{"formula": "NaLiTaNbO6", "sg": "R3", "xc": "DFT (PBEsol)", "hole mass (harmonic mean over directions) [m_e]": 2.307, "shear modulus (Hill average) [GPa]": 65.88, "Young's modulus (Hill average) [GPa]": 164.0, "elastic constant C11 [GPa]": 200.1, "elastic constant C12 [GPa]": 47.88, "elastic constant C13 [GPa]": 62.99}
{"formula": "GaInO6Sc2", "sg": "R3", "xc": "DFT (PBEsol)", "remark": "doubtful", "hole mass (harmonic mean over directions) [m_e]": 1.436}
{"formula": "MgCdZn3S5", "sg": "R3m", "xc": "DFT (PBE)", "hole mass (harmonic mean over directions) [m_e]": 0.546}
{"formula": "ordered Mg0.5Zn0.5Cl2", "sg": "Pc", "xc": "DFT-LDA", "hole mass (harmonic mean over directions) [m_e]": 1.165}
{"formula": "SSeSn", "sg": "P2/m", "case": "atomically thin sheet, 1 layer", "xc": "PBE+D3(BJ)", "hole mass (harmonic mean over directions) [m_e]": 0.401}
{"formula": "HfSe8Sn2Zr", "sg": "C2", "xc": "DFT (PBEsol)", "remark": "doubtful", "hole mass (harmonic mean over directions) [m_e]": 0.632}
{"formula": "GaInN3Sc", "sg": "Cm", "xc": "DFT-LDA", "hole mass (harmonic mean over directions) [m_e]": 1.053}
{"formula": "AsBrZr", "sg": "P3m1", "xc": "PW91", "remark": "doubtful", "hole mass (harmonic mean over directions) [m_e]": 1.105}
{"formula": "NaBiSn2O6", "sg": "R3", "xc": "mBJ", "hole mass (harmonic mean over directions) [m_e]": 2.045}
{"formula": "As3O12Pb2Sb", "sg": "P312", "xc": "DFT (PBEsol)", "hole mass (harmonic mean over directions) [m_e]": 0.626}
{"formula": "HfS8Ti2Zr", "sg": "P1", "xc": "PW91", "hole mass (harmonic mean over directions) [m_e]": 0.403}
{"formula": "AuCuNa6O4", "sg": "Cmmm", "xc": "r2SCAN meta-GGA", "remark": "doubtful", "hole mass (harmonic mean over directions) [m_e]": 6.757}
{"formula": "NbO8ScTaY", "sg": "P2", "xc": "DFT (PBE)", "remark": "doubtful", "hole mass (harmonic mean over directions) [m_e]": 3.027}
{"formula": "Zn2InGa3O8", "sg": "Cm", "xc": "DFT (PBE)", "remark": "doubtful", "hole mass (harmonic mean over directions) [m_e]": 1.015}
{"formula": "LaLuSc2Al4O12", "sg": "C2/m", "xc": "DFT (PBE)", "hole mass (harmonic mean over directions) [m_e]": 1.564, "energy of mixing from LaScAl2O6 and LuScAl2O6 in the P-3m1 structure [meV/atom]": -7.572}
{"formula": "STeW", "sg": "P-3m1", "case": "atomically thin sheet, 1 layer", "xc": "DFT (PBE)", "hole mass (harmonic mean over directions) [m_e]": 4.901}
{"formula": "In2N4ScY", "sg": "Pmm2", "xc": "DFT (PBEsol)", "remark": "doubtful", "hole mass (harmonic mean over directions) [m_e]": 0.678}
{"formula": "BaSSe", "sg": "Cc", "xc": "DFT (PBEsol)", "remark": "doubtful", "hole mass (harmonic mean over directions) [m_e]": 1.294}
{"formula": "Cd2S3Se3Zn4", "sg": "Cm", "xc": "r2SCAN meta-GGA", "hole mass (harmonic mean over directions) [m_e]": 0.342}
{"formula": "scandium orthoniobate (ScNbO4)", "sg": "I-4m2", "xc": "DFT (PBEsol)", "remark": "doubtful", "hole mass (harmonic mean over directions) [m_e]": 2.056}
{"formula": "GeSiS4", "sg": "I-4", "xc": "DFT (PBEsol)", "remark": "doubtful", "hole mass (harmonic mean over directions) [m_e]": 1.106}
{"formula": "BrCdI3Sn", "sg": "Cm", "xc": "DFT-LDA", "hole mass (harmonic mean over directions) [m_e]": 0.810}
{"formula": "Ge3Pb5Se8", "case": "atomically thin sheet", "xc": "DFT (PBE)", "hole mass (harmonic mean over directions) [m_e]": 0.289, "energy of mixing from GeSe and PbSe as such sheets [meV/atom]": 22.55}
{"formula": "cubic caesium lead bromide", "xc": "DFT (PBE)", "hole mass (harmonic mean over directions) [m_e]": 0.180, "experimental value": "CsPbBr3 (Pnma): hole mass = 0.26 m_e (angle-resolved photoelectron spectroscopy)"}
{"formula": "Cd2HgS2Se", "sg": "Cm", "xc": "r2SCAN meta-GGA", "hole mass (harmonic mean over directions) [m_e]": 0.211}
{"formula": "CdMgCl4", "sg": "C2/m", "xc": "PBEsol+D3(BJ)", "remark": "doubtful", "hole mass (harmonic mean over directions) [m_e]": 1.545}
{"formula": "sulvanite-type copper niobium sulfide", "xc": "r2SCAN+D3(BJ)-ATM", "hole mass (harmonic mean over directions) [m_e]": 0.789}
{"formula": "Na3O9SbTa2", "sg": "P-3m1", "xc": "DFT (PBE)", "remark": "doubtful", "hole mass (harmonic mean over directions) [m_e]": 1.505}
{"formula": "Si5Sn", "sg": "I-4m2", "xc": "rSCAN", "hole mass (harmonic mean over directions) [m_e]": 0.190}
{"formula": "germanium monophosphide (GeP)", "sg": "C2/m", "case": "atomically thin sheet, 1 layer", "xc": "DFT-LDA", "hole mass (harmonic mean over directions) [m_e]": 0.547}
{"formula": "3R-moly disulfide", "sg": "R3m", "xc": "rSCAN", "hole mass (harmonic mean over directions) [m_e]": 0.658, "experimental value": "MoS2 (2H, P63/mmc): hole mass = 0.8 m_e (in the basal plane, 20 K, ARPES)"}
{"formula": "zinc gallium sulfide (ZnGa2S4)", "sg": "R-3m", "case": "atomically thin sheet, 1 layer", "xc": "DFT-LDA", "hole mass (harmonic mean over directions) [m_e]": 0.561}